## trigonal GaCu2ScO4 [#164]
MACE-MPA-0+D3(BJ) (machine-learned potential) results
average volume per atom: 12.1 Å^3/atom

## orthorhombic ordered Mg0.5Zn0.5S0.5Se0.5 [#25], +2% strain along [001], no Poisson relaxation
GGA-PBE results
average nearest-neighbour interatomic distance: 2.452 Å
shortest Mg–neighbor distance in the first coordination shell: 2.484 Å
maximum first-shell Mg–neighbour separation r_max: 2.583 Å

## orthorhombic K2TeOF4 [#63]
CHGNet 0.3.0 (machine-learned potential) results
average volume per atom: 18.9 Å^3/atom
observed: volume = 17.95 Å³/atom (diffraction)

## orthorhombic perovskite AlScO3, (010) biaxial strain, ε∥ = +1.5%, ε⊥ = 0
GGA-PBEsol results
average nearest-neighbour interatomic distance: 1.944 Å
shortest O–neighbor distance in the first coordination shell: 1.906 Å
maximum first-shell O–neighbour separation r_max: 2.342 Å

## cubic BiCs3 [#225], 2 GPa
DFT-LDA results
remark: without LO-TO splitting
highest-frequency Γ mode without LO–TO splitting: 84 1/cm

## cristobalite-type BPO4 [#82]
GW (G0W0@PBEsol) results
calculated smallest direct gap: 10.85 eV

## rhombohedral SnBi2FeO6 [#146]
GGA-PBEsol results
ρ: 8.638 g/cm^3
average nearest-neighbour interatomic distance: 2.093 Å
unit-cell parameter a: 5.752 Å
c-axis lattice parameter: 13.86 Å
average distance from the Fe site to its 6 nearest neighbors: 2.127 Å

## trigonal ordered Mg0.5Zn0.5Se [#156]
GW (G0W0@PBE) results
calculated energy band gap: 2.86 eV

## perovskite VSrO3, moments aligned ferromagnetically
HSE06 hybrid DFT results
remark: doubtful
magnetic moment per atom: 0.20 μ_B/atom

## tetragonal TiSnBa2O6 [#123], (110) biaxial strain, ε∥ = +1%, ε⊥ = 0
GGA-PBE results
remark: doubtful
hole effective mass mh* harmonically averaged over directions: 1.311 m_e

## Na5InS4 [P21/m], +1.5% biaxial strain in the (010) plane
GGA-PBEsol results
effective mass of electrons: 0.27 m_e

## Ta6ZrC7 [Immm]
r2SCAN meta-GGA results
ρ: 13.19 g/cm^3
average nearest-neighbour interatomic distance: 2.232 Å
unit-cell parameter a: 3.175 Å
lattice constant b: 4.498 Å
c-axis lattice parameter: 22.23 Å
average distance from the Zr site to its 6 nearest neighbors: 2.284 Å

## tetragonal PdRuMn6N2 [#123]
SevenNet-0 (machine-learned potential) results
average volume per atom: 11.3 Å^3/atom

## monoclinic NbMo2WTe8 [#6]
rev-vdW-DF2 results
mean density of states in a window of roughly ±0.4 eV centred on EF: 0.388 states/eV per atom

## NaCl-type TlBr, at the lattice parameters of TlCl
GGA-PBE results
average nearest-neighbour interatomic distance: 3.255 Å
average distance from the Br site to its 6 nearest neighbors: 3.255 Å

## KBaI3 [P4/mbm]
PW91 results
c33: 37.05 GPa
c44: 2.32 GPa
ν (Hill average): 0.379

## InGa3S4 [P3m1]
DFT-LDA results
hole effective mass mh* harmonically averaged over directions: 0.307 m_e

## monoclinic TiZr2NbO8 [#12]
MACE-MPA-0 (machine-learned potential) results
formation enthalpy: -3.16 eV per atom

## CuAu-I ordered In0.5Ga0.5As [#115]
GGA-PBEsol results
formation enthalpy: -0.24 eV per atom

## orthorhombic SnGeSi [#44], +3% uniaxial strain parallel to [100]
LAK results
strain energy: 7.978 meV per atom
uniaxial stress (+ tensile, − compressive): 3.121 GPa

## orthorhombic Cu2PtCo [#47]
revPBE results
magnetic moment per atom: 0.53 μ_B/atom

## WTiN2 [P-3m1], on the lattice of WMoN2
r2SCAN meta-GGA results
mean density of states in a window of roughly ±0.2 eV centred on EF: 0.203 states/eV per atom
average Fermi velocity: 4.148 10⁵ m/s

## CuZn6O7 [R3m]
GGA-PBEsol results
formation enthalpy: -1.30 eV per atom

## monoclinic ZrTi2VN4 [#10], under biaxial strain of +2% in the (010) plane
GGA-PBEsol results
magnetic moment per atom: 0.08 μ_B/atom